Ru3TaO8 in R-3
functional: SevenNet-0 (machine-learned potential)
volume: 10 Å³ per atom

CoFe2B2 in Immm, at 10 GPa
functional: DFT (r2SCAN)
net moment: 1.0 μB per atom

GaMo3C2 in P6_3/mmc
functional: DFT (r2SCAN)
volume: 12 Å³ per atom

Na3BrI2 in Cm, P1 order
functional: hybrid DFT (HSE06)
theoretical band gap: 4.7 eV

Cu3NiCo in Fmm2, Fmm2 order
functional: DFT (PBEsol)
density: 9.359 g/cm³
mean distance to the nearest neighbour: 2.447 Å
lattice constant a: 3.538 Å
lattice constant b: 10.53 Å
lattice constant c: 17.62 Å

GaCo3 in Pm-3m, +1% biaxial strain in the (001) plane
functional: OFR2
volume: 11 Å³ per atom

MgSc5Ni3Au3 in Imm2
functional: PET-OMat-S (machine-learned potential)
bulk modulus: 96 GPa

Ga5Fe2Sr in Immm
functional: DFT (PBEsol)
longitudinal speed of sound in a polycrystal: 4.226 km/s
transverse speed of sound in a polycrystal: 2.323 km/s
elastic Debye temperature: 298.3 K

Ir4FeBa2Ge3 in P-4m2
functional: DFT (r2SCAN)
net moment: 0.4 μB per atom

delafossite CuAlO2 in R-3m, +1% uniaxial strain along [0001]
functional: mTASK
remark: doubtful
hole mass (harmonic mean over directions): 1.921 m_e
lab value: unstrained CuAlO2 (delafossite 3R, R-3m): hole mass = 0.6 m_e (single crystal, in the basal plane, 300 K, ARPES)

NbBaSb2O8 in P-3m1, on the lattice of BaNbP2O8
functional: DFT (r2SCAN)
density of states within about 0.4 eV of the Fermi level: 0.238 states/eV per atom

YLaNa2Se4 in P2/m
functional: SevenNet-0 (machine-learned potential)
remark: without LO-TO splitting
top optical phonon: 178 cm⁻¹

Ru3V2Y in P4/mmm, at 9 GPa
functional: DFT (PBEsol)
volume: 14 Å³ per atom

SnNa2MgS4 in I-4, on the lattice of MgNa2SnSe4
functional: PET-OMat-S (machine-learned potential)
remark: doubtful: it relaxed to a cell whose proportions differ from the given one's by over 8%
elastic constant C44: 15.86 GPa
Poisson's ratio (Hill average): 0.190
longitudinal speed of sound in a polycrystal: 3.822 km/s
transverse speed of sound in a polycrystal: 2.366 km/s
elastic Debye temperature: 247.7 K

In3AuP2Te2 in P-4m2
functional: DFT (PBEsol)
lowest optical phonon at the zone centre (negative if imaginary): 16.82 cm⁻¹

C4H8N3O4As in P1
functional: HSE06+D3(BJ)
remark: doubtful
hole mass (harmonic mean over directions): 5.569 m_e

CdSnZn2O4 in Imm2
functional: SevenNet-0+D3(BJ) (machine-learned potential)
energy of formation: -1.1 eV per atom

KRbGe2H6 in Pm
functional: hybrid DFT (HSE06)
bulk modulus: 11 GPa

AuTlSe in P4/nmm
functional: r²SCAN+rVV10
density: 10.90 g/cm³
mean distance to the nearest neighbour: 2.921 Å
lattice constant a: 4.119 Å
lattice constant c: 8.627 Å
mean distance from the Au site to its 4 nearest neighbours: 2.812 Å

GaAl3Os2 in C2
functional: DFT (r2SCAN)
density: 10.60 g/cm³
mean distance to the nearest neighbour: 2.577 Å
lattice constant a: 4.682 Å
lattice constant b: 8.062 Å
lattice constant c: 4.982 Å
β of the conventional cell: 117.8 °

KIrO2 in P-3m1
functional: SevenNet-0 (machine-learned potential)
elastic constant C44: 8.77 GPa
Poisson's ratio (Hill average): 0.369
longitudinal speed of sound in a polycrystal: 3.962 km/s
transverse speed of sound in a polycrystal: 1.805 km/s
elastic Debye temperature: 249.8 K

MnB2SiO6 in R-3
functional: DFT (PBEsol)
mean electron mass: 2.82 electron masses

Al7Ni5 in Pmm2
functional: hybrid DFT (HSE06)
theoretical band gap: 0.0 eV

In2CuCoNi2 in P3m1, -3% biaxial strain in the (0001) plane
functional: DFT (PBEsol)
volume: 13 Å³ per atom